Computed values

| Crystal | Symmetry | Method | Shear modulus [GPa] | Young's modulus [GPa] | observed |
|---|---|---|---|---|---|
| Ti5CN4 | I4/m | DFT (r2SCAN) | 203 | 494 | Ti5CN4 (alloy, Fm-3m): Young's modulus = 451 GPa (298 K, sound velocity) |
| HoCuO3 | Pnma | r2SCAN+U | 70 | 182 | - |
| Ba6SrBi3F8 | P4/mmm | DFT (PBEsol) | 20 | 52 | - |
| CdZnSb4 | P41 | DFT (r2SCAN) | 20 | 52 | - |
| CuScInS4 | Imma | r2SCAN+rVV10 | 24 | 65 | - |
| Be2GeSiN4 | I-4 | DFT (r2SCAN) | 170 | 407 | - |
| Nb3As2Te | P-6m2 | DFT (r2SCAN) | 94 | 235 | - |
| GeV2O7 | C2/c | r2SCAN+U | 93 | 236 | - |
| orthorhombic calcium titanate | Pnma | DFT (r2SCAN) | 113 | 283 | shear modulus = 105.5 GPa (polycrystal, pulse-echo ultrasonics) |
| silica | R32 | DFT (r2SCAN) | 29 | 75 | SiO2 (amorphous, fused silica): Young's modulus = 76 GPa (298 K); SiO2 (amorphous, vitreous): shear modulus = 31 GPa (298 K) |
| Ra3Ba4AcCoHf7O24 | P3 | DFT (r2SCAN) | 83 | 211 | - |
| PbSnO2 | P4mm | DFT (r2SCAN) | 21 | 51 | - |
| Ge2SiAs | R-3m | r2SCAN+D4 | 34 | 82 | - |
| half-Heusler TiPtSb | - | DFT (LDA) | 37 | 102 | - |
| Sr4In3Ga4Al3Ge13 | P-43n | DFT (r2SCAN) | 16 | 45 | - |
| Mg5Zn(NO3)(OH)7F4 | P21 | r2SCAN+rVV10 | 25 | 65 | - |
| Sn3Te2Se | Cm | r2SCAN+rVV10 | 23 | 57 | - |
| HfZrAsTe | R3m | r2SCAN+rVV10 | 53 | 138 | - |
| defect chalcopyrite HgAl2Te4 | - | r2SCAN+rVV10 | 18 | 47 | - |
| AlCrO2(OH)2 | Pm | r2SCAN+U | 133 | 321 | - |
| Pb2CdGeTe4 | R-3m | r2SCAN+rVV10 | 24 | 62 | - |
| Sc3B4S | P-6m2 | DFT (r2SCAN) | 155 | 356 | - |
| ScMo3B8 | P6/mmm | DFT (r2SCAN) | 192 | 471 | - |
| skutterudite NiSb3 | - | DFT (r2SCAN) | 39 | 101 | - |